Computed values

Q: What does HSE06 hybrid DFT give for AlInN2 in No. 33?
A: The theoretical direct band gap is 2.792 eV.
In the lab, Al0.5In0.5N (alloy, wurtzite, P63mc) shows an optical gap of 2.56 eV (film, sputtered on sapphire, degenerate n-type 10^20-10^21 cm-3, Burstein-Moss shifted).

Task: estimate the DFT-LDA result for Zr2SrBaO6 in No. 123.
Answer: theoretical direct band gap 3.271 eV

Q: What does HSE06 hybrid DFT give for zinc-blende ZnS in F-43m?
A: The theoretical direct band gap is 3.243 eV.
Experimentally, it has a band gap of 3.6 eV (β, 0 K).

Q: What does HSE06 hybrid DFT give for α-Si3N4 ((0001) in-plane biaxial strain of -3%)?
A: The theoretical direct band gap is 6.694 eV.
As measured, unstrained Si3N4 (P31c) has an optical gap of 5.6 eV (powder, diffuse reflectance edge).

Q: What does GGA-PBE give for GaYBa2Te5 in No. 36 (-2.4% [001] uniaxial strain)?
A: The theoretical direct band gap is 0.293 eV.
As measured, unstrained GaYBa2Te5 (Cmc21) has a band gap of 1.08 eV (powder, diffuse reflectance).

Task: estimate the HSE06 hybrid DFT result for Cu4Na2S3 in No. 12 (+2.4% biaxial strain in (010), no Poisson relaxation).
Answer: theoretical direct band gap 0.710 eV

Task: estimate the HSE06@PBE result for Cd3HgS3Se in No. 156.
Answer: theoretical direct band gap 1.318 eV

Q: What does GW (G₀W₀@PBE) give for NaCl-type TlI?
A: The theoretical direct band gap is 3.322 eV.
Experiment gives TlI (Cmcm) a band gap of 2.79 eV.

Q: What does PBE+D3(BJ) give for WSeS in P-6m2?
A: The theoretical direct band gap is 1.527 eV.
In the lab, WSeS (alloy, P63/mmc) shows an optical gap of 1.77 eV (1 layer, micro-photoluminescence peak).

Q: What does TASK give for PbSnBr4 in P4/nmm?
A: The theoretical direct band gap is 2.827 eV.

Task: estimate the HSE06@PBE result for Al3GaSb4 in No. 115.
Answer: theoretical direct band gap 1.532 eV

Task: estimate the HSE06 hybrid DFT result for Ba2CeZrO6 in P4/mmm.
Answer: theoretical direct band gap 4.450 eV